Simulation summary

When ScTiCu₄ [F-43m, No. 216] is calculated with r2SCAN, the heat of formation is -0.10 eV/atom. We ran r²SCAN+U on K₂AgCrF₆ [Fm-3m, No. 225] and found that its V/N is 15.5 Å^3/atom. We ran HSE06 on Tl₂AgSbSe₄ [C2/c, No. 15] and found that its theoretical E_g is 0.00 eV. When Na₂NiGaF₇ [Imma, No. 74] is calculated with r²SCAN+U, the theoretical density is 3.79 g/cm³. We ran r2SCAN on LaAgAu [Imm2, No. 44] and found that its bulk modulus B is 68 GPa. When NaGeBr3 [Cc] is calculated with r²SCAN+rVV10, the heat of formation is -1.04 eV/atom. When Cs2CaAuBi [P4/nmm] is calculated with PBE, the heat of formation is -0.55 eV/atom. We ran r²SCAN+rVV10 on SrCuIO₆ [R3, No. 146] and found that its theoretical density is 4.90 g/cm³ and its cohesive energy is 3.92 eV/atom. When MnHfO₃ [R-3, No. 148] is calculated with PBE, the theoretical density is 7.56 g/cm³ and the cohesive energy is 6.48 eV/atom. We ran r2SCAN on MnHg [Pnma, No. 62] and found that its theoretical density is 11.50 g/cm³, its E_compound − E_competing phases is 90 meV atom⁻¹, its cohesive energy is 1.76 eV/atom and its D(E_F) is 0.40 per eV per atom. Experiment gives Li3NbO4 (C2/m) a volume of 9.48 Å³/atom (300 K, diffraction). When Li3NbO4 [P63mc] is calculated with PBEsol, the V/N is 11.1 Å^3/atom. When EuTa2O6 [P4/mmm] is calculated with PBE, the heat of formation is -2.99 eV/atom. When CsAgCoF₆ [C2/c, No. 15] is calculated with r²SCANh, the V/N is 16.6 Å^3/atom. We ran HSE06 on Cu₂MgS₂ [I-42d, No. 122] and found that its theoretical minimum direct band gap is 3.00 eV and its theoretical density is 3.46 g/cm³. When MgSn₂Cl₆ [R3, No. 146] is calculated with HSE06, the theoretical E_g is 4.59 eV. In the lab, CuInS2 (I-42d) shows a volume of 21.20 Å³/atom (diffraction). When roquesite (copper indium sulfide) is calculated with HSE06, the V/N is 21.6 Å^3/atom.